tetradymite-type Sb2SeTe2 [R-3m] by PBE+D3(BJ) => ρ 6.463 g/cc, mean nearest-neighbour distance 2.987 Å, cell parameter a 4.188 Å, c 29.32 Å, mean bond length between the Sb site and its 6 nearest neighbours 2.990 Å; vs lab value: a = 4.188, c = 29.937 Å (302 K, diffraction)
CdSc2PbO6 [P-6m2, No. 187] by GGA-PBE => ρ 5.963 g/cc, mean nearest-neighbour distance 2.121 Å, cell parameter a 3.617 Å, c 12.42 Å, mean bond length between the Cd site and its 5 nearest neighbours 2.208 Å
CdI2-type TiTe2 by PBE+D3(BJ) => ρ 6.669 g/cc, mean nearest-neighbour distance 2.748 Å, cell parameter a 3.696 Å, c 6.377 Å, mean bond length between the Te site and its 3 nearest neighbours 2.748 Å; vs lab value: density 6.24 g/cm³, a = 3.777, c = 6.498 Å (diffraction structure refinement)
HfSiO4 [P-3m1, No. 164] by GGA-PBE => ρ 3.284 g/cc, mean nearest-neighbour distance 1.751 Å, cell parameter a 5.560 Å, c 10.22 Å, mean bond length between the Hf site and its 4 nearest neighbours 1.921 Å; vs lab value: HfSiO4 (hafnon, I41/amd): density 6.976 g/cm³ (X-ray)
BaPbTi2O6 [P4/mmm, No. 123] by GGA-PBEsol => ρ 7.208 g/cc, mean nearest-neighbour distance 2.132 Å, cell parameter a 3.955 Å, c 7.897 Å, mean bond length between the Pb site and its 12 nearest neighbours 2.781 Å
LiPbLaHf3O9 [P3m1, No. 156] by GGA-PBE => ρ 7.951 g/cc, mean nearest-neighbour distance 2.092 Å, cell parameter a 5.828 Å, c 7.331 Å, mean bond length between the Pb site and its 3 nearest neighbours 2.471 Å
IrCoNiAl [F-43m, No. 216] by GGA-PBE => ρ 11.16 g/cc, mean nearest-neighbour distance 2.534 Å, cell parameter a 5.852 Å, mean bond length between the Ir site and its 8 nearest neighbours 2.534 Å
body-centered cubic Au by GGA-PBE => ρ 18.16 g/cc, mean nearest-neighbour distance 2.860 Å, cell parameter a 3.303 Å, mean bond length between the Au site and its 8 nearest neighbours 2.860 Å; vs lab value: Au (fc cubic, Fm-3m): density 19.3 g/cm³ (293 K)
Cd2MgN2 [I4/mmm] by GGA-PBEsol => ρ 6.139 g/cc, mean nearest-neighbour distance 2.123 Å, cell parameter a 3.385 Å, c 13.09 Å, mean bond length between the Mg site and its 2 nearest neighbours 1.957 Å
B1 LiCl, -2% biaxial strain in the (001) plane by GGA-PBEsol => ρ 2.226 g/cc, mean nearest-neighbour distance 2.482 Å, distance from chlorine to the closest atom in its first coordination shell 2.482 Å, maximum distance from Cl to its first-shell neighbors 2.567 Å, (001) out-of-plane strain 1.395 %; vs lab value: unstrained LiCl (Fm-3m): density 2.06 g/cm³
CrN [P-6m2, No. 187] by GGA-PBE => ρ 6.784 g/cc, mean nearest-neighbour distance 2.020 Å, cell parameter a 2.681 Å, c 2.596 Å, mean bond length between the Cr site and its 6 nearest neighbours 2.020 Å; vs lab value: CrN (cubic, Fm-3m): density 6.141 g/cm³ (X-ray density)
CoN2 [P-3m1, No. 164] by rev-vdW-DF2 => ρ 5.696 g/cc, mean nearest-neighbour distance 1.886 Å, cell parameter a 2.748 Å, c 3.875 Å, mean bond length between the N site and its 3 nearest neighbours 1.886 Å
PbBr2 [P63mc, No. 186] by rVV10 => ρ 5.721 g/cc, mean nearest-neighbour distance 3.083 Å, cell parameter a 4.461 Å, c 12.37 Å, mean bond length between the Br site and its 3 nearest neighbours 3.083 Å; vs lab value: PbBr2 (Pnma): density 6.66 g/cm³ (298 K)
PbZnTe2 [P-4m2, No. 115] by GGA-PBEsol => ρ 6.119 g/cc, mean nearest-neighbour distance 2.765 Å, cell parameter a 4.481 Å, c 7.131 Å, mean bond length between the Pb site and its 4 nearest neighbours 3.102 Å
Ta2O5 [I4/mmm] by GGA-PBE => ρ 5.443 g/cc, mean nearest-neighbour distance 1.922 Å, cell parameter a 5.292 Å, c 9.628 Å, mean bond length between the O site and its 2 nearest neighbours 1.931 Å; vs lab value: Ta2O5 (phase not stated): density 8.2 g/cm³ (given as specific gravity)
Bi4S3Te3 [Immm] by DFT-LDA => ρ 7.965 g/cc, mean nearest-neighbour distance 2.895 Å, cell parameter a 4.051 Å, b-axis lattice constant 6.096 Å, c 22.20 Å, mean bond length between the Bi site and its 6 nearest neighbours 3.036 Å